Calculated properties

formula & space group & system & theory & remark & result & observed \\
\hline
cubic TiBaO$_{3}$ & Pm$\bar{3}$m, no. 221 & -2% strain applied along the [001] axis & LDA & doubtful: the differences between the cells may be largely numerical noise or rounding & electron effective mass m* 0.54 m₀ & unstrained TiBaO3 (P4mm): electron mass = 6.5 m_e \\
NbTa$_{2}$AsO$_{10}$ & Amm2, no. 38 & +3% biaxial strain in (001), no Poisson relaxation & HSE06@PBE & - & calculated direct band gap 4.367 eV & - \\
scacchite (MnCl$_{2}$) & - & at the lattice parameters of CdCl$_{2}$ & vdW-DF-C09 & - & shear modulus (VRH average) 10.71 GPa; Young's modulus (Voigt–Reuss–Hill average) 25.94 GPa; elastic constant C$_{11}$ 49.99 GPa; elastic constant C$_{12}$ 13.73 GPa; elastic constant C$_{13}$ 5.15 GPa; elastic constant C$_{33}$ 14.25 GPa & - \\
ordered Mg$_{0.5}$Zn$_{0.5}$S$_{0.5}$Se$_{0.5}$ & R3m, no. 160 & - & PBE & - & density 3.564 g/cm^3; ⟨d$_{NN}$⟩ 2.418 Å; cell parameter a 4.047 Å; lattice parameter c 19.78 Å; average of the 4 shortest interatomic distances from the Mg site 2.497 Å & - \\
MgZnO2 & C2/m & +3% uniaxial strain along [010], other dimensions held & r²SCAN+D3(BJ)-ATM & - & calculated direct band gap 2.572 eV & MgZnO2 (alloy, P63mc): band gap = 4.5 eV (film) \\
Mg$_{2}$AsI & R3m, no. 160 & ε$_{biax}$ = +1.5% in the (0001) plane & PET-OMAD-S (machine-learned potential) & - & volume 32 Å^3/atom & - \\
Ti3MoSi2C6 & C2 & +2% biaxial strain in the (001) plane & r2SCAN & - & maximum first-shell bond length around molybdenum 2.008 Å; perpendicular strain ε$_{⊥}$ along the (001) normal -2.402 % & - \\
Mg$_{3}$S$_{2}$Se & P3m1, no. 156 & at 3 GPa & PBE0 & - & calculated direct band gap 4.664 eV & - \\